DFT results

HgPbO3 (R32), ε_biax = -2% in the (0001) plane
functional: DFT (r2SCAN)
volume: 14.4 Å³/atom

InGaPSb (Pmm2)
functional: DFT-PBEsol
volume: 26.8 Å³/atom

KYTi2O6 (P4/mmm)
functional: DFT (r2SCAN)
volume: 11.6 Å³/atom

BaAl2TiO6 (P4/mmm)
functional: DFT (r2SCAN)
volume: 10.3 Å³/atom

β-silicon nitride (P63/m), P63/m starting geometry
functional: MACE-MPA-0 (machine-learned potential)
volume: 10.6 Å³/atom
measured: volume = 10.39 Å³/atom (150 K, diffraction)

NiPtCd2Al8 (P2/m), +0.75% biaxial strain in the (001) plane
functional: MACE-MPA-0 (machine-learned potential)
volume: 18.7 Å³/atom

Hg2ClI (I4mm), +3% strain applied along the [110] axis
functional: DFT (LDA)
volume: 29.8 Å³/atom

ScGaN2 (P3m1)
functional: MACE-MPA-0 (machine-learned potential)
volume: 13.1 Å³/atom

TiBi2AlO6 (R3)
functional: PET-OMat-S (machine-learned potential)
volume: 12.2 Å³/atom

TiNbAlC (P-6m2), ε_biax = +1% in the (0001) plane
functional: TPSS
volume: 14.4 Å³/atom

wurtzite indium(III) phosphide (P63mc), ε_biax = -2% in the (0001) plane
functional: WC
volume: 24.8 Å³/atom
measured: unstrained InP (F-43m): volume = 25.41 Å³/atom (diffraction)

MgZnO2 (R-3m), -2% strain applied along the [0001] axis
functional: DFT (LDA)
volume: 9.1 Å³/atom

Ba2Mg2MnF10 (C2/m)
functional: PBE+U
volume: 14.3 Å³/atom

In5P4Sb (I-4m2), +2% uniaxial strain along [100]
functional: PET-MAD-S 1.6+D3(BJ) (machine-learned potential)
volume: 27.2 Å³/atom

Ru2RhCo (Pmm2), ε_biax = +2% in the (001) plane
functional: DFT-PBEsol
volume: 13.0 Å³/atom

TaMoSn2S8 (Pmm2)
functional: rev-vdW-DF2
remark: doubtful: it relaxed to a cell whose proportions differ from the given one's by over 8%
volume: 21.7 Å³/atom

RhIr3O8 (Cmmm)
functional: vdW-DF
volume: 11.2 Å³/atom

Sr2TiSnO6 (P4/mmm)
functional: DFT-PBEsol
volume: 12.6 Å³/atom

TiSiC2 (P3m1)
functional: DFT-PBEsol
volume: 11.6 Å³/atom

Cd2SbCl (P3m1)
functional: PET-OMat-S (machine-learned potential)
volume: 34.9 Å³/atom

bismuth antimonide (P63mc)
functional: DFT-PBEsol
volume: 40.0 Å³/atom

Na2NdCrSb2 (C2/m)
functional: DFT-PBE
volume: 30.3 Å³/atom

Y2ScBN4 (Cm)
functional: DFT (LDA)
volume: 14.9 Å³/atom

niobium arsenide (I41md)
functional: DFT-PBEsol
volume: 17.1 Å³/atom
measured: volume = 17.39 Å³/atom (diffraction)